Task: estimate the DFT-PBE result for Zr2FeOs3 in P6_3/mmc, #194.
Answer: D_calc 13.72 g cm⁻³, ΔE vs. competing phases 10 meV/atom, cohesive energy Ec 7.46 eV/atom and total DOS at the Fermi energy 1.01 per eV per atom

Q: What does r²SCAN+rVV10 give for Sr2GaTaO6 in C2/m, #12?
A: The D_calc is 7.13 g cm⁻³, the ΔE vs. competing phases is -52 meV/atom and the cohesive energy Ec is 6.36 eV/atom.

Task: estimate the DFT-r2SCAN result for TaMn4Co10Ge5 in I4/m.
Answer: volume 11.9 Å3/atom

In experiments on CoSO4 (Pnma), the volume is 11.45 Å³/atom (diffraction).
Q: What does r²SCAN+U give for CoSO4 in I-4, #82?
A: The volume is 15.3 Å3/atom.